Compound & Space group & Case & Method & Remark & Result & expt. \\
\hline
Rb2Ca2SbBi & P4mm & -3% uniaxial strain along [100] & r²SCAN+D4 & - & minimum optical phonon frequency ω_min at the Γ point (imaginary modes negative) 47.85 cm⁻¹; average high-frequency dielectric constant 5.715; zero-frequency electronic refractive index (directional average) 2.391 & - \\
SrPtSn & P4/nmm, tetragonal & - & r²SCAN+SOC & - & E_f -0.77 eV/atom & - \\
layered lithium niobite & - & biaxially strained by +2.4% in the (11-20) plane & PET-OMat-S (machine-learned potential) & - & mean atomic volume 10.2 Å³/atom & unstrained LiNbO2 (P63/mmc): volume = 9.66 Å³/atom (diffraction) \\
ordered chalcopyrite zinc tin phosphide & - & - & HISS+SOC & - & computed Eg^dir 2.048 eV & band gap = 1.45 eV (chalcopyrite) \\
CuAgGe4P6 & Cm, monoclinic & - & MACE-MPA-0 (machine-learned potential) & - & incompressibility 70 GPa & - \\
TaNbBi2 & Pmm2 & - & r²SCAN-L & doubtful: it includes the strain energy of another functional's geometry & E_f 0.46 eV/atom & - \\
Ag3Bi & Pmmn & - & DFT (LDA) & - & electronic density of states near the Fermi level (within about 0.4 eV) 0.311 states/eV per atom & - \\
antifluorite dimagnesium carbide & - & - & hybrid DFT (HSE06) & - & mean atomic volume 13.2 Å³/atom & - \\
Al2Nb4MoW5 & Cm, monoclinic & - & PET-MAD-S 1.6 (machine-learned potential) & - & incompressibility 191 GPa & - \\
ScGaSe2Te & Imm2 & - & WC & - & electronic density of states near the Fermi level (within about 0.4 eV) 0.315 states/eV per atom; energy relative to the composition-weighted average of Sc2Se2Te and Ga2Se2Te in their Immm forms 72.83 meV atom⁻¹ & - \\
SrAcGaO4 & I4mm, tetragonal & - & HSE06+BSE & - & n at 589 nm including e–h interaction 2.153 & - \\
BaZn3In & I4mm, tetragonal & - & DFT (PBEsol) & - & mean atomic volume 23.0 Å³/atom & - \\